Simulation summary

[PET-OMat-S (machine-learned potential)] SbVC2 [P6_3mc, No. 186]: average volume per atom = 14.3 Å^3/atom
[DFT (PBEsol)] SnZrGeSi3N8 [R3m, No. 160], uniaxially strained by +1.2% along [0001]: calculated VBM–CBM gap = 0.90 eV
[DFT (PBEsol)] PdPtRb4 [R-3m, No. 166]: mass density = 4.420 g/cc, nearest-neighbor distance averaged over all atoms = 3.369 angstrom, a = 5.548 angstrom, length of lattice vector c = 27.20 angstrom, average distance from the Rb site to the atoms in its nearest-neighbour shell = 3.611 angstrom
[PET-OMAD-S (machine-learned potential)] SnAgCa2 [Amm2, No. 38]: average volume per atom = 27.0 Å^3/atom
[PBE+D3(BJ)] VLuAs2Cl2 [Pm, No. 6]: a = 6.136 angstrom, lattice constant b = 3.535 angstrom, length of lattice vector c = 6.331 angstrom, mass density = 5.403 g/cc, nearest-neighbor distance averaged over all atoms = 2.457 angstrom, β (conventional cell) = 91.50 deg
[DFT (PBEsol)] Co2NiNb [P4/mmm, No. 123]: bare c-axis plasma frequency ω_p,c = 3.585 eV, bulk resistivity × MFP, directional mean = 13.98 10⁻¹⁶ Ω m², basal-plane resistivity scaling figure of merit (ρ_0λ) = 12.88 10⁻¹⁶ Ω m², product of resistivity and electron mean free path along the c direction = 16.86 10⁻¹⁶ Ω m²
[DFT (PBEsol)] fcc platinum: average volume per atom = 15.0 Å^3/atom; vs observed: volume = 15.08 Å³/atom (diffraction)
[HSE06@PBE] Ge2Si [C2/m], at 2 GPa: calculated E_g (direct) = 1.657 eV
[DFT (PBEsol)] ordered Hf0.5Ti0.5Si [P2_1/m, No. 11], uniaxially strained by -2.4% along [100]: N(E) within ~0.2 eV of E_F = 0.270 states/eV per atom
[DFT (PBE)] SiO2 [P6322], -1.2% biaxial strain in the (10-10) plane (remark: doubtful): ΔE vs. the undeformed cell = 2.436 meV per atom, mean in-plane stress (negative in compression) = -2.006 GPa
[DFT (PBE)] ordered Sb2Se1.5Te1.5, sheet (remark: doubtful): ionization potential (IP) = 4.99 eV
[PET-MAD-S 1.6 (machine-learned potential)] ScMgS2I [I-4m2, No. 119]: ΔE_f = -1.60 eV/atom
[GFN1-xTB (tight binding)] ordered AlP0.2As0.8 [R3m, No. 160] (remark: without LO-TO splitting): ω_max(Γ) = 418 cm⁻¹
[WC] Co9WTa2 [R3m, No. 160], under uniaxial strain of +1.5% in the [0001] direction, other dimensions fixed: N(E) within ~0.4 eV of E_F = 0.978 states/eV per atom
[DFT (PBE)] Ge3Si3N8 [P-6]: CBM effective mass = 0.36 m_0
[DFT (PBEsol)] ordered Ta3Sn0.5Ge0.5 [Pm-3, No. 200]: average volume per atom = 17.5 Å^3/atom
[DFT (PBEsol)] TaTiVC3 [I4mm, No. 107], under biaxial strain of +1.6% in the (001) plane, other dimensions fixed: nearest-neighbor distance averaged over all atoms = 2.094 angstrom, shortest center-to-vertex distance in the Ti coordination polyhedron = 2.072 angstrom, d_max from Ti to its first coordination shell = 2.212 angstrom
[DFT (PBE)] tetragonal MnCuAs, (001) biaxial strain, ε = +3%: magnetization M = 0.00 μB/atom
[r²SCAN+D3(BJ)] RuO4 [C2/c], at 6 GPa: a = 8.634 angstrom, lattice constant b = 4.025 angstrom, length of lattice vector c = 7.780 angstrom, mass density = 4.540 g/cc, relative change in volume ΔV/V_0 = -17.02 %; vs observed: RuO4 (monoclinic, C2/c) at ambient pressure: density = 3.29 g/cm³ (298 K)
[DFT (PBE)] LaRh3Ga2 [P6/mmm], -1% biaxial strain in the (0001) plane (remark: doubtful: the k-mesh, or the interpolation on it, may be too coarse): N(E) within ~0.2 eV of E_F = 0.594 states/eV per atom
[r2SCAN meta-GGA] FeV [Pm-3m, No. 221] (remark: doubtful): N(E) within ~0.2 eV of E_F = 0.869 states/eV per atom, mean carrier speed at the Fermi energy = 3.717 10⁵ m/s, spin polarization ratio near the Fermi energy = 18.98 %, maximum spin magnetic moment on a single atom = 2.460 μB; vs observed: ordered moment = 0.9 μB (for Fe, ordered alloy, sublattice average, slight atomic disorder, neutron diffraction)
[DFT (PBE)] corundum-type Ti2O3 [R-3c], +0.5% uniaxial strain along [11-20]: average volume per atom = 10.6 Å^3/atom; vs observed: unstrained Ti2O3 (R-3c): volume = 10.44 Å³/atom (diffraction)
[DFT (PBE)] SnGeSiS6 [Cc, No. 9], (001) biaxial strain, ε = -1%: ΔE vs. the undeformed cell = 0.671 meV per atom, mean in-plane stress (negative in compression) = -0.323 GPa
[DFT (PBEsol)] GeHf2N4 [P2_1/m, No. 11] (remark: doubtful): hole conductivity effective mass (directional harmonic mean) = 1.310 m_0